Calculated properties

| compound | space group | case | theory | remark | result | measured |
|---|---|---|---|---|---|---|
| ordered Sn0.125Si0.375Ge0.5 | Amm2 | +2.4% axial strain in the [010] direction | GFN1-xTB (tight binding) | - | average volume per atom 24 Å³/atom | - |
| Pt7FeNi8 | Fmmm | - | GGA-PBEsol | - | magnetic moment per atom 0.7 μ_B/atom | - |
| Zn2GeGa5 | P3m1 | - | r²SCAN | doubtful | density of states within about 0.2 eV of the Fermi energy 0.335 states/eV per atom | - |
| TaNb2WRu2 | P4mm | - | GGA-PBEsol | - | average volume per atom 16 Å³/atom | - |
| HfTa2C3 | P-3m1 | - | GGA-PBE | - | ΔEf -0.8 eV per atom | - |
| SrCeAlO4 | I4mm | - | GGA-PBEsol | - | maximum site-projected spin moment 0.836 Bohr magnetons | - |
| silicon carbide | P6_3mc | ε_biax = +0.5% in the (0001) plane | AM05 | - | calculated lowest direct band-gap energy E_dir 2.972 eV | unstrained SiC (cubic, F-43m): smallest direct gap = 6.0 eV (300 K) |
| PbSi3C3Sn | P3m1 | - | r²SCAN+rVV10 | - | average volume per atom 15 Å³/atom | - |
| molybdenum(IV) sulfide | - | 2D sheet | GGA-PBE | - | hole effective mass (harmonic mean over directions) 0.574 m₀ | - |
| Ag2Cd | I4/mmm | - | GGA-PBEsol | - | lowest zone-centre optic mode frequency (negative when imaginary) 126.5 cm^-1 | - |
| ordered Hf0.5Zr0.5ReSi | Amm2 | -2.25% axial strain in the [100] direction | GGA-PBE | - | average volume per atom 16 Å³/atom | - |
| ZnSnO2 | P4mm | - | vdW-DF-cx | - | average volume per atom 16 Å³/atom | - |
| ordered PbCl0.4Br1.6 | P4/n | - | GGA-PBEsol | - | bulk modulus B0 33 GPa | - |
| CoTi | P-3m1 | - | r²SCAN | - | magnetic moment per atom 0.8 μ_B/atom | - |
| Ba3Mn2O5F2 | I4/mmm | - | PBE+U | - | magnetic moment per atom 0.7 μ_B/atom | - |
| ordered Ba0.8Ca0.2O | I4/mmm | - | SevenNet-0 (machine-learned potential) | - | lowest zone-centre optic mode frequency (negative when imaginary) -138.2 cm^-1 | - |
| CoCuSi4 | R-3m | ε_biax = +4.5% in the (0001) plane | GGA-PBEsol | - | a 4.026 Å; lattice constant c 18.21 Å; density 4.576 g/cm3; average nearest-neighbor distance 2.339 Å; min. Si–1NN distance 2.270 Å; longest Si–neighbour distance in the first coordination sphere 2.850 Å | - |
| Ir2Au2Ga3Sn3 | Pm | - | revPBE | - | density of states within about 0.2 eV of the Fermi energy 0.277 states/eV per atom | - |
| lithium niobite | P6_3/mmc | uniaxial strain ∥ [0001]: -3.6%, transverse dimensions constant | GGA-PBEsol | - | hole effective mass (harmonic mean over directions) 0.567 m₀; strain energy 10.68 meV per atom; σ (uniaxial, tension positive) -10.10 GPa | - |
| Pb2HfTiO6 | P4mm | - | SCAN | doubtful | conduction-band effective mass 1.04 m₀ | - |
| α-aluminium oxide | R-3c | ε_biax = -3.6% in the (0001) plane | GW (G₀W₀@PBE) | - | calculated Eg 9.3 eV | unstrained Al2O3 (sapphire, R-3c): band gap = 9.0 eV (300 K) |
| DyMn4Al8 | I4/mmm | - | GGA-PBE | - | a 8.832 Å; lattice constant c 5.028 Å | a = 8.854, c = 5.099 Å (diffraction) |
| ordered W0.5Mo0.5O3 | P4mm | ε_biax = -2% in the (001) plane | HSE06@PBE | - | calculated Eg 1.8 eV | - |
| Ba3CoVO7 | Aea2 | - | PBE+U | - | average volume per atom 15 Å³/atom | - |
| Co3Cu2 | P3m1 | +2% biaxial strain parallel to (0001), zero out-of-plane strain | MEAM (force field) | - | strain energy 11.65 meV per atom; average in-plane stress (tensile positive) 7.714 GPa | - |
| NiAs-type titanium arsenide | - | ε_biax = +1.6% in the (0001) plane | GGA-PBEsol | without LO-TO splitting | highest Γ-point phonon frequency 274 cm^-1 | - |
| Fe2Pt3Pd3 | P4mm | - | GGA-PBE | - | density of states within about 0.2 eV of the Fermi energy 0.956 states/eV per atom; spin polarization ratio near the Fermi energy -39.41 %; maximum site-projected spin moment 3.305 Bohr magnetons | - |
| WPdSi | Pnma | - | MACE-MPA-0 (machine-learned potential) | - | average volume per atom 14 Å³/atom | - |
| InVC2 | R3m | - | PET-OMAD-S (machine-learned potential) | - | average volume per atom 14 Å³/atom | - |
| W3S5Se | - | 2D sheet, uniaxially strained by +2.25% along a shortest lattice vector | Stillinger-Weber (force field) | - | strain energy 5.361 meV per atom; uniaxial membrane stress (negative in compression) 2.618 N/m | - |
| ordered Si0.5Ge2.5N4 | Pm | +1.6% axial strain in the [010] direction | GGA-PBE | - | longest N–neighbour distance in the first coordination sphere 1.887 Å; avg. transverse strain εT -0.309 % | - |
| Mg2CdZn3O6 | Cm | -2.25% axial strain in the [001] direction | r²SCAN+D3(BJ) | - | average high-frequency dielectric constant 3.876; long-wavelength index of refraction (isotropic average) 1.969 | - |